SnSiGe2 in Pmm2, ε_[100] = -2.4%, uniaxial by TPSS → energy relative to the unstrained cell 4.154 meV/atom, uniaxial stress, positive in tension -2.394 GPa
AuInSn2 in P4/mmm by PBEsol → volume 23.7 Å³ per atom
RuIn3 in P42/mnm, +2.4% biaxial strain in the (110) plane, other dimensions held by PET-OMat-S (machine-learned potential) → energy relative to the unstrained cell 15.06 meV/atom, mean in-plane stress, positive in tension 4.117 GPa
Be4ZnCdSe6 in P1 by OFR2 → calculated band gap 2.78 eV
Cs3RbCu2P2 in Pm by LDA → volume 29.1 Å³ per atom
TaNbN in P4/nmm by PBEsol → formation energy -0.84 eV per atom
Ta4MoW in Cmmm by r²SCAN+SOC → calculated band gap 0.00 eV
ZnAl2GeN4 in Pm by r²SCAN → formation energy -0.93 eV per atom
HfMoSn2S8 in C2/m by PET-OMat-S (machine-learned potential) → volume 23.7 Å³ per atom
PtNi2Si3 in P4/mmm by HSE06 → formation energy -0.27 eV per atom
SrAl2O4 in P21/m by AM05 → calculated band gap 4.84 eV; vs experimental value: SrAl2O4 (P21): optical gap 6.5 eV (onset of fundamental absorption in VUV spectra)
Cu2NiSiO4 in P2/m by HSE06 → calculated band gap 3.00 eV